Computed values

formula  symmetry  system  method  remark  result  measured
Ir<sub>2</sub>P  -  (111) surface slab, about 10 Å thick  PBE  -  work function 4.95 eV  -
orthorhombic TiSi<sub>2</sub>O<sub>6</sub>  #21  Nb incorporated on the Ti sublattice (NbTi), 1 in 4  PBEsol  -  net spin moment of the cell 1 μB  -
monoclinic AgAlTe<sub>2</sub>  #6  Cd incorporated on the Ag sublattice (CdAg) (site 2 of 4), 1 in 8  PBEsol  -  density of states within about 0.4 eV of the Fermi level 0.433 states/eV per atom  -
cubic perovskite KMgF<sub>3</sub>  -  neutral Mg monovacancy (VMg), 40-atom cell  LAK  -  net spin moment of the cell 1.993 μB; largest spin moment on one atom 0.214 μB  -
trigonal TaMoSSe<sub>3</sub>  #156  neutral H interstitial (H<sub>i</sub>), 24-atom cell  LDA  -  density of states within about 0.4 eV of the Fermi level 0.271 states/eV per atom  -
orthorhombic CsRbO<sub>2</sub>  #44  -  SevenNet-0 (machine-learned potential)  without LO-TO splitting  highest zone-center phonon 891 cm-1  -
monoclinic Ti<sub>3</sub>CN<sub>2</sub>  #15  -  MACE-MPA-0 (machine-learned potential)  -  formation energy -1.52 eV/atom  -
wurtzite InP (11-20) surface  -  14.7 Å film  PBEsol  -  ionization potential 5.23 eV  InP (F-43m): ionisation energy = 5.7 eV (sum of gap and electron affinity)
zinc-blende GaAs  F-43m  (110) surface, 4.1 Å film  PBE  -  ionization potential 5.22 eV  ionisation energy = 5.47 eV ((110) face)
rhombohedral Zr<sub>2</sub>CO  #166  neutral Zr monovacancy (VZr), 28-atom cell, from the pure elements  PBEsol  -  formation energy 3.40 eV  -
In<sub>2</sub>TeS  -  ultrathin sheet  PBEsol  doubtful  electron affinity 4.12 eV  -
monoclinic Ag<sub>2</sub>CuSn (0 1 0) surface  #11  4.6 Å film  PBEsol  -  work function 4.48 eV  -